DFT results

the strontium magnesium selenide Sr2MgSe3 (P-3m1, No. 164) (at the lattice parameters of Sr2MgS3) was studied in PET-OMAD-S (machine-learned potential), where its bulk modulus equals 83 GPa.
the Fe-Co-Ni compound FeCo4Ni8 (C2/m, No. 12) (4 GPa) was studied in DFT (r2SCAN), where its magnetic moment equals 1.21 μB/atom.
Within OFR2, the Co-Ni compound Co5Ni4 (I4/mmm, No. 139) is found to have a computed band gap of 0.00 eV.
W4Ru2CoCu (Amm2) (+2% uniaxial strain along [001]) was studied in DFT (r2SCAN) (remark: doubtful), where its energy relative to the unstrained cell equals 5.318 meV/atom.
Within DFT (r2SCAN), the indium aluminum phosphide InAl5P6 (C222, No. 21) ((001) in-plane biaxial strain of -2.25%, no out-of-plane cell relaxation) is found to have an electron effective mass of 0.34 m_e.
the nickel rhodium telluride NiRhTe (F-43m, No. 216) was studied in SevenNet-l3i5 (machine-learned potential), where its volume equals 17.9 Å³/atom.
Within DFT (r2SCAN), the titanium tantalum carbide Ti4TaC5 (I4/m, No. 87) is found to have a formation energy of -1.04 eV/atom.
Within DFT (PBEsol), Ga2Al2Te5Se (P1, No. 1) is found to have an electron effective mass of 0.22 m_e.
Ag2HgSiS3Te (Cm, No. 8) ((010) plane strained biaxially by -1%) was studied in DFT (r2SCAN), where its energy relative to the unstrained cell equals 1.329 meV/atom and its mean in-plane stress, positive in tension equals -0.846 GPa.
In2Ga3As4Sb (I-4m2, No. 119) (under uniaxial strain of +2% in the [100] direction) was studied in DFT (PBEsol), where its energy relative to the unstrained cell equals 2.508 meV/atom and its uniaxial stress, positive in tension equals 1.602 GPa.
Within PET-OMat-S (machine-learned potential), the strontium titanium iron oxide Sr3TiFe2O9 (P4/mmm, No. 123) (remark: without LO-TO splitting) is found to have a highest zone-center phonon of 630 cm-1.
the Mn-Fe-Co-Ni compound MnFeCo20Ni2 (Amm2, No. 38) was studied in BEEF-vdW, where its magnetic moment equals 1.54 μB/atom.
AgInZnGeTe4 (I-4, No. 82) was studied in BEEF-vdW, where its computed band gap equals 0.55 eV.
C8H6Te2 (P2_1/c, No. 14) was studied in r2SCAN+D3(BJ) (remark: doubtful), where its electron effective mass equals 3.57 m_e.
the strontium calcium palladium oxide SrCaPd2O6 (Amm2, No. 38) (under uniaxial strain of -2.4% in the [010] direction) was studied in DFT (r2SCAN), where its lattice constant a equals 7.517 Å, its lattice constant b equals 3.064 Å, its lattice constant c equals 10.12 Å, its density equals 6.221 g/cm³, its mean distance to the nearest neighbour equals 2.087 Å and its shortest distance from Pd to its first shell of neighbours equals 1.996 Å.
rutile VO2 (P42/mnm) (+4.5% shear strain between [001] and [100]) was studied in DFT (r2SCAN), where its magnetic moment equals 0.33 μB/atom.
the vanadium manganese selenide VMn3Se6 (R-3, No. 148) ((0001) plane strained biaxially by -1.6%) was studied in DFT (r2SCAN), where its strain normal to the (0001) plane equals 1.525 %.
Within MACE-MPA-0 (machine-learned potential), Hf4SnBN4 (I4/m, No. 87) is found to have an elastic constant C44 of 85.03 GPa, a Poisson's ratio (Hill average) of 0.278, a longitudinal speed of sound in a polycrystal of 4.818 km/s, a transverse speed of sound in a polycrystal of 2.670 km/s and an elastic Debye temperature of 381.4 K.
Within DFT (PBEsol), orthopyroxene MgGeO3 ((001) plane strained biaxially by -1.5%) is found to have an energy relative to the unstrained cell of 3.380 meV/atom and a mean in-plane stress, positive in tension of -3.203 GPa.
Within DFT (PBEsol), the cadmium hafnium fluoride CdHfF6 (R-3, No. 148) is found to have a lattice constant a of 5.927 Å, a lattice constant c of 14.60 Å, a density of 4.542 g/cm³ and a mean distance to the nearest neighbour of 2.030 Å.
Within EAM (force field), MgZr2Pt9 (P4/mmm) (+1% biaxial strain in the (110) plane) is found to have a volume of 16.9 Å³/atom.
Within r2SCAN+D3(BJ)-ATM, C4H6I2N2Zn (Cmcm) (at 2 GPa) is found to have a volume of 14.7 Å³/atom. In the lab, C4H6I2N2Zn (Cmcm) at ambient pressure shows a volume of 17.37 Å³/atom (220 K, diffraction).
BaAgPS4 (I-4, No. 82) was studied in MGGAC, where its onset of strong absorption (10 per μm) equals 3.938 eV, its reflectance at 589 nm equals 13.02 %, its refractive index at 589 nm equals 2.129, its extinction coefficient at 589 nm equals 0.000, its refractive index at 193 nm equals 1.974 and its extinction coefficient at 193 nm equals 1.090.
Ca4Mg2As2BiSb (Cm, No. 8) (under uniaxial strain of +0.5% in the [001] direction) was studied in PBE0, where its computed smallest direct gap equals 2.273 eV.